Computed values

We ran r²SCAN0 on a N atom occupying an O lattice site in LuGaB2O6 (No. 148) (16.7% N) and found that its theoretical widest gap in the density of states around EF is 4.170 eV, its theoretical energy of the lowest unoccupied state relative to the highest occupied state is 4.170 eV, its net spin magnetization integrated over the cell is 1 μB and its maximum atom-resolved spin moment is 0.606 μB.

We ran r²SCAN on Sc3In3Ga2N8 (C2/m) and found that its theoretical widest gap in the density of states around EF is 1.836 eV and its theoretical energy of the lowest unoccupied state relative to the highest occupied state is 1.836 eV.

Measurements on undoped ZnGeAs2 (I-42d) find a band gap of 1.15 eV. We ran DD-RSH-CAM on Ta substituting for Ge in chalcopyrite ZnGeAs2 (I-42d) (1 in 8) (remark: doubtful) and found that its theoretical widest gap in the density of states around EF is 0.531 eV.

When a neutral O interstitial in MgH4O2Br2 (C2/m) (27-atom cell) is calculated with HSE06, the theoretical widest gap in the density of states around EF is 4.626 eV and the theoretical energy of the lowest unoccupied state relative to the highest occupied state is 4.626 eV.

We ran PBEsol on a Zn atom occupying an Al lattice site in Sc2GaAlN4 (No. 10) (1 in 4) and found that its theoretical widest gap in the density of states around EF is 1.250 eV and its theoretical energy of the lowest unoccupied state relative to the highest occupied state is 0.000 eV.

We ran r²SCAN on Ag substituting for Pt in Cs3PtH5 (P4/mbm) (1 in 4) and found that its theoretical widest gap in the density of states around EF is 1.194 eV and its theoretical energy of the lowest unoccupied state relative to the highest occupied state is 0.747 eV.

When an In atom occupying a Zn lattice site (3-fold site) in CdZnSiO4 (No. 8) (1 in 4) is calculated with r²SCAN, the theoretical widest gap in the density of states around EF is 1.250 eV and the theoretical energy of the lowest unoccupied state relative to the highest occupied state is 0.000 eV.

We ran PBE0 on the neutral O vacancy (site 2 of 3) in BaGeAs2O8 (No. 12) (36-atom cell) and found that its theoretical widest gap in the density of states around EF is 5.313 eV and its theoretical energy of the lowest unoccupied state relative to the highest occupied state is 5.313 eV.

We ran HSE06 on an Al atom occupying a Zn lattice site in CdHgZn2Te4 (No. 25) (1 in 8) and found that its theoretical widest gap in the density of states around EF is 1.181 eV and its theoretical energy of the lowest unoccupied state relative to the highest occupied state is 0.000 eV.

We ran HSE06 on a neutral Mg-on-Ga antisite defect in MgZnGa2Al2O8 (No. 44) (28-atom cell) and found that its theoretical widest gap in the density of states around EF is 4.963 eV, its theoretical energy of the lowest unoccupied state relative to the highest occupied state is 0.000 eV, its net spin magnetization integrated over the cell is 1 μB and its maximum atom-resolved spin moment is 0.212 μB.

We ran DSH on a F atom occupying an O lattice site (site 3 of 9) in La3YSc2O9 (No. 8) (1 in 27) and found that its theoretical widest gap in the density of states around EF is 4.974 eV, its theoretical energy of the lowest unoccupied state relative to the highest occupied state is 0.731 eV, its net spin magnetization integrated over the cell is 1 μB and its maximum atom-resolved spin moment is 0.053 μB.

We ran HSE06+D3(BJ) on an As atom occupying a P lattice site in SnP2O6F2 (No. 147) (1 in 6) and found that its theoretical widest gap in the density of states around EF is 6.155 eV and its theoretical energy of the lowest unoccupied state relative to the highest occupied state is 6.155 eV.

Experimentally, SiC (P63mc) has a band gap of 2.86 eV (α (mainly 6H), 298 K). We ran r²SCAN+D3(BJ)-ATM on 6H-SiC (No. 186) and found that its theoretical widest gap in the density of states around EF is 2.387 eV and its theoretical energy of the lowest unoccupied state relative to the highest occupied state is 2.387 eV.

In experiments on undoped HfSiO4 (amorphous), the band gap is 6.0 eV. When C substituting for Si in HfSiO4 (I41/amd) (1 in 6) is calculated with vdW-DF-C09, the theoretical widest gap in the density of states around EF is 4.763 eV and the theoretical energy of the lowest unoccupied state relative to the highest occupied state is 4.763 eV.

Experimentally, LaSe2 (P21/c) has a band gap of 1.06 eV (film, optical transmission). When a Sb atom occupying a Se lattice site (next to 4 La and 1 Se) in LaSe2 (No. 12) (1 in 16) is calculated with rVV10 (remark: doubtful: the moment doesn't fit the electron count, so bands are partly filled on this k-mesh), the theoretical widest gap in the density of states around EF is 0.782 eV and the theoretical energy of the lowest unoccupied state relative to the highest occupied state is 0.000 eV.

When NaAg2BiBr6 (No. 146) is calculated with DD-r²SCANH, the theoretical widest gap in the density of states around EF is 4.352 eV and the theoretical energy of the lowest unoccupied state relative to the highest occupied state is 4.352 eV.

We ran B3PW91 on Ba4B2N4O (No. 64) and found that its theoretical widest gap in the density of states around EF is 4.291 eV and its theoretical energy of the lowest unoccupied state relative to the highest occupied state is 4.291 eV.

We ran r²SCAN on an As atom occupying a Si lattice site in Cu2HgSiSe4 (No. 31) (1 in 4) and found that its theoretical widest gap in the density of states around EF is 0.288 eV and its theoretical energy of the lowest unoccupied state relative to the highest occupied state is 0.000 eV.

We ran MS1 on Sr substituting for Hf in HfGeO4 (I41/a) (1 in 4) and found that its theoretical widest gap in the density of states around EF is 3.977 eV and its theoretical energy of the lowest unoccupied state relative to the highest occupied state is 0.000 eV.

In experiments on undoped YCuO2 (phase not stated), the optical gap is 3.5 eV. When Lu substituting for Y in delafossite YCuO2 (R-3m) (1 in 7) is calculated with HSE06, the theoretical widest gap in the density of states around EF is 3.967 eV and the theoretical energy of the lowest unoccupied state relative to the highest occupied state is 3.967 eV.

We ran LDA on a S atom occupying a N lattice site (site 2 of 8) in ScInN2 (No. 160) (1 in 24) and found that its theoretical widest gap in the density of states around EF is 0.675 eV and its theoretical energy of the lowest unoccupied state relative to the highest occupied state is 0.000 eV.

When YPSe4 (P-1) is calculated with revPBE0, the theoretical widest gap in the density of states around EF is 2.778 eV and the theoretical energy of the lowest unoccupied state relative to the highest occupied state is 2.778 eV.

We ran TASK on Mg6VZnO8 (No. 123) and found that its theoretical widest gap in the density of states around EF is 2.116 eV and its theoretical energy of the lowest unoccupied state relative to the highest occupied state is 1.262 eV.

We ran PBEsol on the neutral O vacancy (site 2 of 4) in CaMnGe2O7 (No. 5) (33-atom cell) (remark: doubtful) and found that its theoretical widest gap in the density of states around EF is 0.450 eV.